Calculated properties

Crystal & Symmetry & Theory & Volume [Å³ per atom] & measured \\
\hline
Pd3H2 & P-3m1 & PBEsol & 9.7 & - \\
Mn$_2$RhAu$_2$ & I4/mmm & r2SCAN & 15.7 & - \\
HfTaReNi & F-43m & r2SCAN & 16.0 & - \\
Ca$_2$Al$_2$(B$_2$O$_5$)(BO$_3$)$_2$ & P$\bar{1}$ & r2SCAN & 12.2 & - \\
cubic silver tungsten oxide & - & r2SCANh & 14.6 & - \\
SrMnO$_2$ & P4/mmm & r2SCAN+rVV10 & 13.3 & - \\
thallous fluoride-II & - & r2SCAN & 21.9 & volume 21.68 Å³/atom (diffraction) \\
NiMoO(PO4) & C2/c & r2SCAN & 11.5 & - \\
NiZnSi & F$\bar{4}$3m & r2SCAN & 13.7 & - \\
argentous oxide & I4$_1$/amd & PBE & 15.8 & Ag2O (Pn-3m): volume 17.50 Å³/atom (diffraction) \\
CeRuSi & P4/nmm & PBE & 20.0 & volume 20.24 Å³/atom (diffraction) \\
LuOCl & Pmmn & r2SCAN & 21.4 & - \\
LiMnCl$_3$ & R$\bar{3}$ & r2SCAN+U & 20.7 & - \\
BaMgGe & P4/nmm & r2SCAN+rVV10 & 28.3 & volume 28.42 Å³/atom (diffraction) \\
Li$_3$Ni$_4$P$_4$ & I4/mmm & r2SCAN & 13.0 & - \\
BiPdTe & P213 & PBE & 25.8 & - \\